Computed values

Ba3(BO3)As in P63/mmc / r2SCAN+rVV10 / magnetization M 0.00 Bohr magnetons per atom
hexagonal N2SeZr2 in #194 / r2SCAN+rVV10 / magnetization M 0.00 Bohr magnetons per atom
PbAc2I2 in P-3m1 / vdW-DF-cx / magnetization M 0.00 Bohr magnetons per atom
BaZrN2 in P4/nmm / r2SCAN meta-GGA / magnetization M 0.00 Bohr magnetons per atom
post-aragonite BaCO3 / r2SCAN meta-GGA / magnetization M 0.00 Bohr magnetons per atom
orthorhombic As2O3 in #36 / r2SCAN meta-GGA / magnetization M 0.00 Bohr magnetons per atom
NdNiRuSbAs in P4/nmm / r2SCAN meta-GGA (remark: 4f moments left out) / magnetization M 0.00 Bohr magnetons per atom
tetragonal Ca2Sb2ThZr in #115 / r2SCAN meta-GGA / magnetization M 0.00 Bohr magnetons per atom
orthorhombic BiCuK6O2 in #65 / r2SCAN+rVV10 / magnetization M 0.00 Bohr magnetons per atom
tetragonal ErRuSi in #129 / r2SCAN meta-GGA (remark: 4f moments left out) / magnetization M 0.00 Bohr magnetons per atom; vs lab value: ErRuSi (orthorhombic, Pnma): saturation moment per atom 2.1 μB (3 K, magnetization)
orthorhombic AlLi3P2 in #64 / r2SCAN meta-GGA / magnetization M 0.00 Bohr magnetons per atom
monoclinic IInTe in #14 / r2SCAN+rVV10 / magnetization M 0.00 Bohr magnetons per atom
NdNiIn2 in Cmcm / r2SCAN meta-GGA (remark: 4f moments left out) / magnetization M 0.00 Bohr magnetons per atom
rhombohedral Cd3H4O5 in #166 / vdW-DF-cx / magnetization M 0.00 Bohr magnetons per atom
monoclinic Ca2H2O8P2 in #5 / r2SCAN meta-GGA / magnetization M 0.00 Bohr magnetons per atom
tetragonal AcGeTc in #129 / r2SCAN+rVV10 / magnetization M 0.00 Bohr magnetons per atom
tetragonal Al3CuPr in #107 / r2SCAN meta-GGA (remark: 4f moments left out) / magnetization M 0.00 Bohr magnetons per atom
trigonal Cl6IrK3 in #163 / r2SCAN meta-GGA / magnetization M 0.00 Bohr magnetons per atom
BaLa3Ga5Si in Amm2 / r2SCAN meta-GGA / magnetization M 0.00 Bohr magnetons per atom
ThPo in Pm-3m / GGA-PBE / magnetization M 0.00 Bohr magnetons per atom
tetragonal AsCuOTh in #129 / r2SCAN+rVV10 / magnetization M 0.00 Bohr magnetons per atom
BaThB2C2 in C2/m / r2SCAN meta-GGA / magnetization M 0.00 Bohr magnetons per atom
monoclinic Bi4O11V2 in #8 / r2SCAN meta-GGA / magnetization M 0.00 Bohr magnetons per atom
tetragonal BaSbSc in #139 / r2SCAN+rVV10 / magnetization M 0.30 Bohr magnetons per atom
LiMgCl3 in P-31m / r2SCAN+rVV10 / magnetization M 0.00 Bohr magnetons per atom
antiperovskite Sc3InN in Pm-3m / r2SCAN+rVV10 / magnetization M 0.00 Bohr magnetons per atom
orthorhombic Ca2Ge in #62 / r2SCAN meta-GGA / magnetization M 0.00 Bohr magnetons per atom
orthorhombic CFe2PZr in #63 / r2SCAN meta-GGA / magnetization M 0.00 Bohr magnetons per atom
orthorhombic Dy5InPd2 in #19 / r2SCAN meta-GGA (remark: 4f moments left out) / magnetization M 0.00 Bohr magnetons per atom
tetragonal CO4Sc4Y in #87 / r2SCAN meta-GGA / magnetization M 0.00 Bohr magnetons per atom
CsRhSn4 in I4/mcm / GGA-PBE / magnetization M 0.00 Bohr magnetons per atom
orthorhombic ErGaRh in #62 / r2SCAN meta-GGA (remark: 4f moments left out) / magnetization M 0.00 Bohr magnetons per atom